First-principles data

| Compound | Space group | System | expt. | Theory | Remark | Result |
|---|---|---|---|---|---|---|
| half-Heusler MgPtSb | F-43m | neutral Pt vacancy, 24-atom cell | - | PBE | - | DOS within ~0.4 eV of EF 0.410 states/eV per atom |
| ZrNbO4 | P-4m2, No. 115 | point defect Hf(Zr), 1 in 4 | - | r2SCAN | doubtful | DOS within ~0.4 eV of EF 0.505 states/eV per atom |
| CaC2-type LaC2 | - | - | - | PBE | - | DOS within ~0.4 eV of EF 0.343 states/eV per atom |
| CoAs | Pnma, No. 62 | point defect Ga(As), 1 in 16 | - | r2SCAN+rVV10 | - | DOS within ~0.4 eV of EF 0.431 states/eV per atom; net spin magnetic moment per cell 3.838 μ_B; highest spin moment of any atom 0.514 μ_B |
| TiCrC2 | R-3m, No. 166 | point defect Hf(Ti), 1 in 7 | - | PBEsol | - | DOS within ~0.4 eV of EF 0.511 states/eV per atom; spin polarisation in the vicinity of the Fermi level 6.23 %; net spin magnetic moment per cell 1.316 μ_B; highest spin moment of any atom 0.429 μ_B |
| WReO6 | P4/mmm, No. 123 | - | - | LDA | doubtful | DOS within ~0.4 eV of EF 0.163 states/eV per atom |
| ordered Zr0.25Ti0.75Si | Pm, No. 6 | point defect Sc(Zr), under -2.4% of biaxial strain in the (100) plane (on the ordered crystal's own axes), 1 in 4 | - | r2SCAN+D3(BJ) | - | DOS within ~0.4 eV of EF 0.362 states/eV per atom |
| TiSnSe2Te2 | Pm, No. 6 | point defect Sn(Ti)⁰, 24-atom cell | - | LDA | - | DOS within ~0.4 eV of EF 0.452 states/eV per atom |
| W2MoN3 | Amm2, No. 38 | under +1% of biaxial strain in the (001) plane ({10-10} on the underlying hexagonal axes) | - | optB88-vdW | - | DOS within ~0.4 eV of EF 0.546 states/eV per atom |
| MoN | P6_3/mmc, No. 194 | point defect Bi(Mo) (site 2 of 2), 1 in 16 | - | PBE | - | DOS within ~0.4 eV of EF 0.434 states/eV per atom |
| ThCu2Si2 | I4/mmm, No. 139 | point defect V(Cu)⁰, 25-atom cell | - | r2SCAN | - | DOS within ~0.4 eV of EF 0.273 states/eV per atom |
| TaWMoAs3 | Pm, No. 6 | - | - | RPBE | - | DOS within ~0.4 eV of EF 0.461 states/eV per atom |
| Ta2GaAg5 | P-4m2 | - | - | LDA | - | DOS within ~0.4 eV of EF 0.555 states/eV per atom |
| WN | P3m1, No. 156 | point defect V(W)⁰, 36-atom cell | - | r2SCAN | - | DOS within ~0.4 eV of EF 0.538 states/eV per atom |
| TaMoCN | P-6m2, No. 187 | point defect Cl(N), 1 in 8 | - | r2SCAN | - | DOS within ~0.4 eV of EF 0.410 states/eV per atom |
| bcc Mo | - | point defect Re(Mo), 1 in 32 | - | r2SCAN | - | DOS within ~0.4 eV of EF 0.626 states/eV per atom |
| GaAlNP | Pmm2 | neutral Al vacancy, 32-atom cell | - | r2SCAN | doubtful | DOS within ~0.4 eV of EF 0.140 states/eV per atom |
| Hf2CN | P4/mmm, No. 123 | - | - | LDA | - | DOS within ~0.4 eV of EF 0.213 states/eV per atom; Voigt–Reuss–Hill shear modulus 215.4 GPa; Young's modulus (Voigt–Reuss–Hill average) 517.6 GPa; energy relative to the composition-weighted average of HfN and HfC in their Fm-3m forms -59.91 meV/atom; ν (Hill average) 0.202; longitudinal sound velocity vl (polycrystalline) 6.473 km/s |
| ordered TiSi0.5Ge0.5 | C2/m, No. 12 | point defect V(Ti)⁰, 32-atom cell | - | PBE | - | DOS within ~0.4 eV of EF 0.643 states/eV per atom |
| Si4GeC2Sn | Cm, No. 8 | - | - | rev-vdW-DF2 | - | DOS within ~0.4 eV of EF 0.123 states/eV per atom |
| MnFe2Co | P2/m | - | - | PBE | - | DOS within ~0.4 eV of EF 1.185 states/eV per atom; spin polarisation in the vicinity of the Fermi level 23.05 %; highest spin moment of any atom 2.299 μ_B |
| L21 LuAu2In | - | - | - | rSCAN | - | DOS within ~0.4 eV of EF 0.358 states/eV per atom |
| Ni3Pd5Ag2Cu2In4 | Cm, No. 8 | - | - | r2SCAN | - | DOS within ~0.4 eV of EF 0.466 states/eV per atom; energy relative to the composition-weighted average of Ni4AgCuIn2 and Pd4AgCuIn2 in their Pm forms 14.59 meV/atom |
| CoRuPt2Ni4Si8 | Cm, No. 8 | - | - | r2SCAN | - | DOS within ~0.4 eV of EF 0.320 states/eV per atom; energy relative to the composition-weighted average of CoPtNi2Si4 and RuPtNi2Si4 in their Pm forms 12.24 meV/atom |
| hcp Li | P6_3/mmc, No. 194 | - | Li (Im-3m): plasma energy 6.4 eV (Drude fit to optical data), plasma energy 6.4 eV (by fitting optical data) | LDA | - | DOS within ~0.4 eV of EF 0.475 states/eV per atom; isotropically averaged Drude plasma energy 6.462 eV; basal-plane Drude plasma energy ħω_p 6.379 eV; c-axis Drude plasma frequency 6.623 eV; product of resistivity and electron mean free path, averaged over directions 9.671 10⁻¹⁶ Ω m²; bulk resistivity × MFP, basal plane 9.804 10⁻¹⁶ Ω m² |
| TaSiC2 | P6_3mc, No. 186 | point defect P(C) (next to 3 Si and 1 Ta), 1 in 16 | - | r2SCAN | - | DOS within ~0.4 eV of EF 0.309 states/eV per atom |
| Hf5Al2C3 | R-3m | S substituting for C (site 2 of 2), 1 in 9 | - | PBE | - | DOS within ~0.4 eV of EF 0.319 states/eV per atom |
| HfZr4TiN6 | Cm | - | - | r2SCAN | - | DOS within ~0.4 eV of EF 0.282 states/eV per atom |
| CdI2-type FeI2 | - | - | ordered moment 3.7 μB (CdI2 type, for Fe) | vdW-DF2 | - | DOS within ~0.4 eV of EF 0.890 states/eV per atom; highest spin moment of any atom 3.439 μ_B |
| Co2PtPdSi2 | P-4m2 | Au substituting for Pd, 1 in 4 | - | SCAN | - | DOS within ~0.4 eV of EF 0.417 states/eV per atom |
| ordered Hf0.75Zr0.25N | Pm-3m, No. 221 | point defect C(N) (next to 6 Hf), 25% C | - | PBEsol | doubtful | DOS within ~0.4 eV of EF 0.274 states/eV per atom |
| CSi5 | C2/m | As substituting for C, 1 in 6 | - | PBE | - | DOS within ~0.4 eV of EF 0.101 states/eV per atom |